With DFT (LDA), we obtain for ordered GeSe0.5Te0.5 (space group P4/mmm) a modulus of rigidity (Hill average) of 49.95 GPa, a VRH Young's modulus of 118.7 GPa, an elastic stiffness c11 of 129.0 GPa, an elastic stiffness c12 of 61.28 GPa, an elastic stiffness c13 of 1.25 GPa and an elastic stiffness c33 of 185.1 GPa. With LAK, we obtain for rock-salt YN (space group Fm-3m) a modulus of rigidity (Hill average) of 124.1 GPa, a VRH Young's modulus of 298.3 GPa, an elastic stiffness c11 of 322.7 GPa, an elastic stiffness c12 of 88.63 GPa and an elastic stiffness c44 of 129.1 GPa. Calculations on Al4P2AsSb (space group P-42m) with DFT (r2SCAN) yield a modulus of rigidity (Hill average) of 44.14 GPa, a VRH Young's modulus of 111.0 GPa, an elastic stiffness c11 of 117.0 GPa, an elastic stiffness c12 of 56.05 GPa and an elastic stiffness c13 of 55.62 GPa. Calculations on TaRuIrCo (space group Pmmm) with MACE-MPA-0 (machine-learned potential) yield a modulus of rigidity (Hill average) of 145.3 GPa, a VRH Young's modulus of 375.1 GPa, a νH of 0.290, a polycrystalline longitudinal sound velocity of 5.601 km s⁻¹, a polycrystalline shear wave velocity of 3.045 km s⁻¹ and a Debye characteristic temperature from elastic data of 418.4 K. With MACE-MPA-0 (machine-learned potential), we obtain for In2GaPAs2 (space group Imm2) a modulus of rigidity (Hill average) of 25.66 GPa, a VRH Young's modulus of 67.19 GPa, a νH of 0.309, a theoretical Vickers hardness (Hv, empirical model) of 3.875 GPa, a polycrystalline longitudinal sound velocity of 4.315 km s⁻¹ and a polycrystalline shear wave velocity of 2.268 km s⁻¹. Calculations on L10 NiFe with MEAM (force field) yield a modulus of rigidity (Hill average) of 70.90 GPa, a VRH Young's modulus of 188.0 GPa, an elastic stiffness c11 of 332.9 GPa, an elastic stiffness c12 of 90.90 GPa, an elastic stiffness c13 of 111.0 GPa and an elastic stiffness c33 of 325.6 GPa. With PET-OMat-S+D3(BJ) (machine-learned potential), we obtain for InSbSe2Te (space group R3m) a modulus of rigidity (Hill average) of 13.50 GPa, a VRH Young's modulus of 36.30 GPa, an elastic stiffness c11 of 75.50 GPa, an elastic stiffness c12 of 37.78 GPa, an elastic stiffness c13 of 27.23 GPa and an elastic stiffness c33 of 39.86 GPa. Calculations on BeSeO4 (space group I-4) with MACE-MPA-0 (machine-learned potential) yield a modulus of rigidity (Hill average) of 28.99 GPa, a VRH Young's modulus of 67.53 GPa, an elastic stiffness c11 of 78.13 GPa, an elastic stiffness c12 of -11.77 GPa, an elastic stiffness c13 of 27.16 GPa and an elastic stiffness c33 of 70.94 GPa. Calculations on Mg2TiGeO6 (space group R3) with rigid-ion Morse (force field) yield a modulus of rigidity (Hill average) of 89.41 GPa, a VRH Young's modulus of 230.6 GPa, an elastic stiffness c11 of 307.1 GPa, an elastic stiffness c12 of 129.2 GPa, an elastic stiffness c13 of 102.7 GPa and an elastic stiffness c33 of 364.3 GPa. With PET-OMAD-S (machine-learned potential), we obtain for ordered Ta0.5Nb0.5WSe4 (space group Pm) a modulus of rigidity (Hill average) of 68.89 GPa, a VRH Young's modulus of 163.4 GPa, a νH of 0.186, a polycrystalline longitudinal sound velocity of 4.485 km s⁻¹, a polycrystalline shear wave velocity of 2.785 km s⁻¹ and a Debye characteristic temperature from elastic data of 337.7 K. With DFT (LDA), we obtain for intermetallic BaCa2Bi2 (space group P-3m1) a modulus of rigidity (Hill average) of 17.10 GPa, a VRH Young's modulus of 43.60 GPa, an elastic stiffness c11 of 55.26 GPa, an elastic stiffness c12 of 25.38 GPa and an elastic stiffness c13 of 23.33 GPa. With EAM (force field), we obtain for AgCo (space group P-6m2) a modulus of rigidity (Hill average) of 45.85 GPa, a VRH Young's modulus of 124.3 GPa, an elastic stiffness c11 of 225.9 GPa, an elastic stiffness c12 of 130.1 GPa, an elastic stiffness c13 of 95.94 GPa and an elastic stiffness c33 of 202.2 GPa. Calculations on ordered In0.2Al0.8P (space group R3m) with SevenNet-l3i5 (machine-learned potential) yield a modulus of rigidity (Hill average) of 38.28 GPa, a VRH Young's modulus of 98.03 GPa, an elastic stiffness c11 of 131.7 GPa, an elastic stiffness c12 of 47.49 GPa, an elastic stiffness c13 of 39.51 GPa and an elastic stiffness c33 of 153.6 GPa. Calculations on wurtzite MgTe with BLYP yield a modulus of rigidity (Hill average) of 14.11 GPa, a VRH Young's modulus of 37.00 GPa, an elastic stiffness c33 of 59.24 GPa, an elastic stiffness c44 of 13.14 GPa and a polycrystalline shear wave velocity of 2.012 km s⁻¹. With MACE-MPA-0 (machine-learned potential), we obtain for Fe2Co21B6 (space group Fm-3m) a modulus of rigidity (Hill average) of 110.0 GPa, a VRH Young's modulus of 284.0 GPa, an elastic stiffness c11 of 357.1 GPa, an elastic stiffness c12 of 161.4 GPa, an elastic stiffness c44 of 118.9 GPa and a νH of 0.291. With PET-OMat-S (machine-learned potential), we obtain for NbCo6Ge4Si2 (space group P-6m2) a modulus of rigidity (Hill average) of 105.8 GPa, a VRH Young's modulus of 265.6 GPa, an elastic stiffness c11 of 299.9 GPa, an elastic stiffness c12 of 95.94 GPa, an elastic stiffness c13 of 105.9 GPa and an elastic stiffness c33 of 435.8 GPa. Calculations on potassium tin oxide (K2SnO2) (space group Immm) with MACE-MPA-0 (machine-learned potential) yield a modulus of rigidity (Hill average) of 16.08 GPa, a VRH Young's modulus of 40.61 GPa, a νH of 0.262, a polycrystalline longitudinal sound velocity of 3.799 km s⁻¹, a polycrystalline shear wave velocity of 2.156 km s⁻¹ and a Debye characteristic temperature from elastic data of 254.8 K. Calculations on gallium indium nitride (Ga6InN7) (space group R-3m) with PET-OMat-S (machine-learned potential) yield a modulus of rigidity (Hill average) of 119.3 GPa, a VRH Young's modulus of 296.0 GPa, an elastic stiffness c11 of 383.1 GPa, an elastic stiffness c12 of 118.1 GPa, an elastic stiffness c13 of 69.19 GPa and an elastic stiffness c33 of 429.9 GPa. Calculations on VNb2CN2 (space group I4mm) with MACE-MPA-0 (machine-learned potential) yield a modulus of rigidity (Hill average) of 109.3 GPa, a VRH Young's modulus of 289.1 GPa, an elastic stiffness c11 of 443.1 GPa, an elastic stiffness c12 of 257.8 GPa, an elastic stiffness c13 of 176.0 GPa and an elastic stiffness c33 of 366.7 GPa. Calculations on Hf2TiNbO8 (space group P2/m) with SevenNet-l3i5 (machine-learned potential) yield a modulus of rigidity (Hill average) of 81.47 GPa, a VRH Young's modulus of 216.7 GPa, a νH of 0.330, a polycrystalline longitudinal sound velocity of 6.709 km s⁻¹, a polycrystalline shear wave velocity of 3.378 km s⁻¹ and a Debye characteristic temperature from elastic data of 490.9 K. With DFT (PBEsol), we obtain for LiAu3 (space group Pm-3m) a modulus of rigidity (Hill average) of 35.45 GPa, a VRH Young's modulus of 97.50 GPa, an elastic stiffness c11 of 161.3 GPa, an elastic stiffness c12 of 114.4 GPa, an elastic stiffness c44 of 46.76 GPa and a νH of 0.375. Calculations on barium zirconium tin oxide (Ba2ZrSnO6) (space group Fm-3m) with MACE-MPA-0 (machine-learned potential) yield a modulus of rigidity (Hill average) of 83.54 GPa, a VRH Young's modulus of 209.2 GPa, an elastic stiffness c11 of 259.7 GPa, an elastic stiffness c12 of 81.24 GPa, an elastic stiffness c44 of 79.96 GPa and a νH of 0.252. Calculations on ordered NbW0.5Mo0.5S4 (space group Pmm2) with PBE+D3(BJ) yield a modulus of rigidity (Hill average) of 34.28 GPa and a VRH Young's modulus of 85.55 GPa. With GFN1-xTB (tight binding), we obtain for Al3P2As (space group Imm2) a modulus of rigidity (Hill average) of 35.37 GPa, a VRH Young's modulus of 90.70 GPa, a νH of 0.282, a theoretical Vickers hardness (Hv, empirical model) of 5.340 GPa, a polycrystalline longitudinal sound velocity of 6.436 km s⁻¹ and a polycrystalline shear wave velocity of 3.545 km s⁻¹. Calculations on ordered HgSe0.75Te0.25 (space group P3m1) with Stillinger-Weber (force field) yield a modulus of rigidity (Hill average) of 16.83 GPa, a VRH Young's modulus of 45.21 GPa, an elastic stiffness c11 of 70.43 GPa, an elastic stiffness c12 of 37.65 GPa, an elastic stiffness c13 of 34.93 GPa and an elastic stiffness c33 of 77.13 GPa. Calculations on gallium nitride (GaN) with DFT (LDA) yield a modulus of rigidity (Hill average) of 111.4 GPa, a VRH Young's modulus of 281.7 GPa, an elastic stiffness c11 of 360.3 GPa, an elastic stiffness c12 of 135.3 GPa and an elastic stiffness c13 of 98.72 GPa. Experimentally, it has a shear modulus of 123 GPa (isotropic average of measured elastic constants), a Young's modulus of 294 GPa, a C11 of 390 GPa (wurtzite), a C12 of 145 GPa (wurtzite) and a C13 of 106 GPa (wurtzite). Calculations on intermetallic NiMo3 (space group P2/m) with EAM (force field) yield a modulus of rigidity (Hill average) of 91.85 GPa, a VRH Young's modulus of 236.7 GPa, a νH of 0.289, a polycrystalline longitudinal sound velocity of 5.670 km s⁻¹, a polycrystalline shear wave velocity of 3.090 km s⁻¹ and a Debye characteristic temperature from elastic data of 416.5 K. Calculations on cadmium mercury zinc selenide (CdHgZnSe3) (space group P3m1) with MACE-MPA-0 (machine-learned potential) yield a modulus of rigidity (Hill average) of 14.65 GPa, a VRH Young's modulus of 39.51 GPa, an elastic stiffness c11 of 66.62 GPa, an elastic stiffness c12 of 32.26 GPa, an elastic stiffness c13 of 28.66 GPa and an elastic stiffness c33 of 78.52 GPa. Calculations on ordered Sc0.75In0.25N (space group Pm-3m) with DFT (LDA) yield a modulus of rigidity (Hill average) of 148.2 GPa, a VRH Young's modulus of 362.6 GPa, an elastic stiffness c11 of 403.1 GPa, an elastic stiffness c12 of 125.9 GPa and an elastic stiffness c44 of 155.0 GPa. With PET-OMat-S (machine-learned potential), we obtain for Ce2SbBi (space group R-3m) a modulus of rigidity (Hill average) of 22.18 GPa, a VRH Young's modulus of 58.82 GPa, an elastic stiffness c11 of 84.69 GPa, an elastic stiffness c12 of 37.92 GPa, an elastic stiffness c13 of 47.36 GPa and an elastic stiffness c33 of 73.07 GPa. Calculations on zinc-blende GaSb (space group F-43m) with DFT (PBE) yield a modulus of rigidity (Hill average) of 28.35 GPa, a VRH Young's modulus of 70.24 GPa, an elastic stiffness c11 of 71.82 GPa, an elastic stiffness c12 of 31.36 GPa, an elastic stiffness c44 of 35.53 GPa and a νH of 0.239. As measured, GaSb (F-43m) has a shear modulus of 34.2 GPa (isotropic average of measured elastic constants), a Young's modulus of 88 GPa (zincblende, isotropic polycrystal average), a C11 of 88.5 GPa (ZnS type, single crystal, adiabatic), a C12 of 40.26 GPa (zincblende, 298 K), a C44 of 43.3 GPa (cubic, 298 K) and a Poisson's ratio of 0.31 (zincblende). With MACE-MPA-0 (machine-learned potential), we obtain for rocksalt NbN a modulus of rigidity (Hill average) of 63.74 GPa, a VRH Young's modulus of 179.8 GPa, an elastic stiffness c11 of 635.2 GPa, an elastic stiffness c12 of 184.8 GPa, an elastic stiffness c44 of 17.10 GPa and a νH of 0.410. When NbN (Fm-3m) is measured, the shear modulus is 165 GPa (Voigt average of elastic constants measured by neutron scattering), the Young's modulus is 400 GPa (sound velocity), the C11 is 608 GPa (295 K, neutron scattering), the C12 is 134 GPa (295 K, neutron scattering), the C44 is 117 GPa (295 K, neutron scattering) and the Poisson's ratio is 0.26 (sound velocity).